Simulation summary

compound & space group & theory & volume [Å³/atom] & lab value \\
\hline
CaCo₄O₈ (calcium cobalt oxide) & R3̄m & DFT-PBE & 11.7 & - \\
face-centered cubic Pt & - & DFT-PBE & 15.6 & volume 15.08 Å³/atom (diffraction) \\